Formula	Space group	Case	measured	Functional	Volume [Å³/atom]
LuMg2Ir2Ga3	P-6m2, No. 187	-	-	PBE	18.3
Eu2PCl	R-3m, No. 166	-	-	PBE	27.2
Ni2Be5N2	Immm	-	-	PBE	8.2
TlCuZrS3	Cmcm, No. 63	spin-paired calculation	-	r2SCAN	21.7
CsNaTiO3	Cmcm, No. 63	-	-	HSE06	16.0
K2LiLuSb2	P-4m2, No. 115	-	-	r2SCAN	33.2
PtBrCl	P-1, No. 2	-	-	r²SCAN+rVV10	25.1
Zr2SiO6	C2/c, No. 15	-	-	r2SCAN	10.6
Sr2Bi2O5	P21/m, No. 11	-	-	HSE06	19.2
Pb2VO3F2	I4mm, No. 107	-	-	r²SCAN+rVV10	14.8
MgTiSCl3	Pc, No. 7	-	-	r²SCAN+U+rVV10	21.8
Li8IrO6	R-3, No. 148	-	-	r2SCAN	8.3
NaMnPt2O6	Cmmm, No. 65	-	-	r2SCAN	11.2
KCu3RuSe4	P2, No. 3	-	-	r2SCAN	24.4
CuNb2S4	Pmc21, No. 26	-	-	r²SCAN+rVV10	18.1
CaZnPH	P4/nmm, No. 129	-	-	PBE	16.1
GeTa2MoO10	Cm, No. 8	-	-	r2SCAN	16.8
Th3Rh3Bi4	I-43d	-	-	PBE	25.2
GdPd2In	Fm-3m, No. 225	-	volume 19.27 Å³/atom (diffraction)	r2SCAN	19.6
KNa2AsS4	I-42m	-	-	HSEsol	25.4
Mg2SbI	P-3m1	-	-	r²SCAN+rVV10	29.7
NaWF7	R3m, No. 160	-	-	PBE	16.3
dibismuth triselenide (Bi2Se3)	P21/m, No. 11	-	Bi2Se3 (R-3m): volume 28.38 Å³/atom (diffraction)	HSE06+D3	27.2
barium hexathiodiphosphate(IV) (Ba2P2S6)	P21/c, No. 14	-	volume 25.44 Å³/atom (diffraction)	r2SCAN	26.4
ThSbI	Pnma, No. 62	spin-paired calculation	-	r²SCAN+rVV10	33.4
HfFe4Sn	F-43m, No. 216	-	-	r2SCAN	14.7
CaZnF4	I41/a, No. 88	-	volume 13.00 Å³/atom (diffraction)	PBE	13.4
LiCuIn2Se4	I-4, No. 82	-	-	r2SCAN	25.3
CoNi3	Pnma, No. 62	-	-	r2SCAN	10.6
RbNaBe2F6	P-1	-	-	r2SCAN	14.4
YFe4As2	Pnnm	-	-	r2SCAN	15.1
LaZn5	P6/mmm, No. 191	-	volume 18.36 Å³/atom (296 K, diffraction)	r2SCAN	17.9